DFT-PBEsol predicts that the (100) facet of Cd3SeTe2 (I-4m2) (slab thickness = 4.5 Å) has a valence band maximum below the vacuum level of 5.40 eV.
As measured, SiO2 (P3221) has an optical gap of 8.5 eV (the onset of absorption, not the exciton's peak, at 80 K, by optical absorption, on a single crystal). DFT-r2SCAN predicts that SiO2 (silica) (C2) has a theoretical largest Eg near the Fermi energy of 6.390 eV and a theoretical HOMO-LUMO gap of 6.390 eV.
PET-MAD-S 1.6 (machine-learned potential) gives the (100) surface of LuNi2B2C (I4/mmm) (3.4 Å film) a surface energy per unit area of 2.35 J/m^2.
PET-OMat-S (machine-learned potential) gives NaLiSe (F-43m) an atomic volume of 22.8 Å3/atom.
DFT-PBE gives a substitutional nitrogen impurity at the sulfur site (next to 3 W) in ordered W0.5Mo0.5S2 (P-6m2) (substituted fraction x = 1/16) a theoretical HOMO-LUMO gap of 0.000 eV.
HSEsol gives ordered Hf0.5Ti0.5SnS4 (C2/m) a theoretical bandgap of 0.82 eV.
DFT-PBE gives the (010) surface of Al4P2AsSb (Cm) (4.1 Å film) a valence band maximum below the vacuum level of 5.66 eV.
rev-vdW-DF2 predicts that a neutral Mo interstitial in WMoTe4 (Pmma) (24-atom cell) has a theoretical largest Eg near the Fermi energy of 0.264 eV and a theoretical HOMO-LUMO gap of 0.000 eV.
DFT-r2SCAN predicts that a neutral sulfur self-interstitial in NaYS2 (sodium yttrium sulfide) (R-3m) (28-atom simulation cell) has a largest host-atom relaxation distance of 1.062 Å.
PET-MAD-S 1.6 (machine-learned potential) predicts that HfTiN (Cmmm) has an atomic volume of 13.8 Å3/atom.
DFT-PBE predicts that the (010) facet of Mg2CdO3 (Immm) (slab thickness = 4.4 Å) has a valence band maximum below the vacuum level of 5.00 eV.
DFT-PBEsol predicts that the (11-20) facet of Si2CGe (P3m1) (slab thickness = 8.5 Å) has a nearest-neighbor distance averaged over all atoms of 2.069 Å, a vertical distance between the film's topmost and bottommost nuclei of 8.656 Å and a min. internuclear distance of 1.786 Å.
DFT-PBE gives zinc-blende Si0.5Ge0.5 (F-43m) a unit cell dimension a of 5.597 Å, a density of 3.816 g/cm3, a nearest-neighbor distance averaged over all atoms of 2.424 Å and a mean separation ⟨d⟩ between silicon and its 4 closest neighbors of 2.424 Å.
DFT-PBEsol predicts that MgCdCuO3 (Cm) has a mean separation ⟨d⟩ between copper and its 4 closest neighbors of 1.965 Å.
rev-vdW-DF2 gives a neutral Nb vacancy in TaNbN2 (P-6m2) (36-atom cell) a N(E) within ~0.4 eV of EF of 0.216 states/eV per atom.
DFT (LDA) predicts that the (100) facet of MnP-type iridium monosilicide (Pnma) (slab thickness = 8.4 Å) has a N(E) within ~0.2 eV of EF of 0.634 states/eV per atom.